Computed values

At the HSEsol level, Zn substituting for Al in LuAuAl in P31m (1 in 9) shows a density of states within about 0.4 eV of the Fermi level of 0.418 states/eV per atom.
At the WC level, trigonal Pd2SnSe3 in P-3, no. 147 shows a density of states within about 0.4 eV of the Fermi level of 0.498 states/eV per atom.
According to HSE, Ni substituting for Co in CoCu6Al in Pmmm (1 in 4) has a density of states within about 0.4 eV of the Fermi level of 0.264 states/eV per atom, a spin polarisation near the Fermi level of -3.24 %, a net spin moment of the cell of 2.15 μB and a largest spin moment on one atom of 2.030 μB.
At the GGA-PBEsol level, Mo substituting for Ta (12-fold site) in Ta3B4 in Immm (1 in 15) shows a density of states within about 0.4 eV of the Fermi level of 0.285 states/eV per atom.
At the GGA-PBEsol level, tetragonal CaRhGeSi2 in I4mm, no. 107 shows a density of states within about 0.4 eV of the Fermi level of 0.370 states/eV per atom.
According to HSE, hexagonal SrZn5 in P6/mmm, no. 191 has a density of states within about 0.4 eV of the Fermi level of 0.339 states/eV per atom.
At the r²SCAN level, substitutional La on the Ca site in tetragonal Ca2Pt7GaSi3 in I-4m2, no. 119 (1 out of 4) shows a density of states within about 0.4 eV of the Fermi level of 0.322 states/eV per atom.
According to r²SCAN, Pd4Ag in C2/m has a density of states within about 0.4 eV of the Fermi level of 1.366 states/eV per atom.
At the DFT-LDA level, monoclinic NbWS3Se in P2_1/m, no. 11 shows a density of states within about 0.4 eV of the Fermi level of 0.475 states/eV per atom.
At the HSE level, hexagonal YV6Sn6 in P6/mmm, no. 191 shows a density of states within about 0.4 eV of the Fermi level of 0.379 states/eV per atom.
According to r2SCAN-L, tetragonal LaRh2ZnSi in P4/nmm, no. 129 has a density of states within about 0.4 eV of the Fermi level of 0.450 states/eV per atom.
According to HSE, substitutional Si on the Ga site in rhombohedral Ca2Mg3Ga in R-3m, no. 166 (dopant: Si, 25%) has a density of states within about 0.4 eV of the Fermi level of 0.505 states/eV per atom.
At the GGA-PBEsol level, a neutral O vacancy defect (6-fold site) in orthorhombic SrTcO3 in Imma, no. 74 (30-atom simulation cell) shows a density of states within about 0.4 eV of the Fermi level of 0.549 states/eV per atom.
At the GGA-PBEsol level, substitutional Ta on the Zr site in tetragonal ScZrAuZn in P4mm, no. 99 (1 out of 8) shows a density of states within about 0.4 eV of the Fermi level of 0.830 states/eV per atom.
According to optB88-vdW, substitutional Bi on the Hf site (3-fold site) in rhombohedral Hf8C4N in R-3m, no. 166 (1 out of 16) has a density of states within about 0.4 eV of the Fermi level of 0.420 states/eV per atom.
According to LAK, substitutional B on the C site in rhombohedral TiTaCN in R3m, no. 160 (1 out of 7) has a density of states within about 0.4 eV of the Fermi level of 0.310 states/eV per atom.
At the optB88-vdW level, Li substituting for Ag in Ag4In in I4/m (3.12% Li) (remark: doubtful) shows a density of states within about 0.4 eV of the Fermi level of 0.261 states/eV per atom.
According to GGA-PBEsol, a neutral Co vacancy defect (14-fold site) in orthorhombic Fe4Co3Ni in Pmmm, no. 47 (32-atom simulation cell) has a density of states within about 0.4 eV of the Fermi level of 0.956 states/eV per atom, a spin polarisation near the Fermi level of -66.98 %, a net spin moment of the cell of 65.26 μB and a largest spin moment on one atom of 2.797 μB.
At the HSE level, substitutional Ag on the Pt site in rhombohedral Pt2PdSi4 in R-3m, no. 166 (1 out of 8) shows a density of states within about 0.4 eV of the Fermi level of 0.254 states/eV per atom.
At the r²SCAN level, Al substituting for Fe (site 3 of 3) in Fe3Co5Pd2 in P3m1 (11.1% Al) (remark: doubtful: the cells may differ in a second way, such as a distortion that only some of them made, so their differences needn't come from the stated change) shows a density of states within about 0.4 eV of the Fermi level of 0.861 states/eV per atom, a spin polarisation near the Fermi level of -66.04 %, a net spin moment of the cell of 51.9 μB and a largest spin moment on one atom of 3.035 μB.
At the r2SCAN-L level, tetragonal YbMn2Ge2 in I4/mmm, no. 139 (remark: 4f moments left out) shows a density of states within about 0.4 eV of the Fermi level of 0.546 states/eV per atom, a spin polarisation near the Fermi level of -27.99 % and a largest spin moment on one atom of 2.397 μB. Experimentally, it has an ordered moment of 3.03 μB (for Mn, at 10 K, by neutron diffraction, on a powder).
According to OFR2, substitutional Pb on the Ga site in Heusler ScPd2Ga (dopant: Pb, 25%) has a density of states within about 0.4 eV of the Fermi level of 0.500 states/eV per atom.
At the HSE level, A15 Nb3Al shows a density of states within about 0.4 eV of the Fermi level of 0.994 states/eV per atom.
At the DFT-LDA level, SnGeIn4Se8 in R3m shows a density of states within about 0.4 eV of the Fermi level of 0.271 states/eV per atom.
At the HSE03 level, hexagonal Sb2Te in P-3m1 (remark: doubtful) shows a density of states within about 0.4 eV of the Fermi level of 0.120 states/eV per atom.
At the vdW-DF-cx level, substitutional As on the S site (site 6 of 6) in trigonal NbSnS3Se in P3m1, no. 156 (1 out of 18) shows a density of states within about 0.4 eV of the Fermi level of 0.351 states/eV per atom.
At the r2SCAN+SOC level, substitutional Hf on the Zr site in monoclinic ZrTiAu6 in C2/m, no. 12 (1 out of 4) shows a density of states within about 0.4 eV of the Fermi level of 0.582 states/eV per atom.
At the r²SCAN level, tetragonal Rh2PdZn3 in P4/mmm, no. 123 shows a density of states within about 0.4 eV of the Fermi level of 0.473 states/eV per atom.
At the r2SCAN+rVV10 level, a neutral Zr vacancy defect in tetragonal ZrNi4P2 in P4_2/mnm, no. 136 (28-atom simulation cell) shows a density of states within about 0.4 eV of the Fermi level of 0.657 states/eV per atom.
According to HSE, Ti substituting for V (6-fold site) in NbV2 in P63/mmc (1 in 24) has a density of states within about 0.4 eV of the Fermi level of 0.788 states/eV per atom.
According to r²SCAN, Nb2S in P4/nmm has a density of states within about 0.4 eV of the Fermi level of 0.542 states/eV per atom.
According to r2SCAN+SOC, Zr10Ga6C in P-31m has a density of states within about 0.4 eV of the Fermi level of 0.753 states/eV per atom.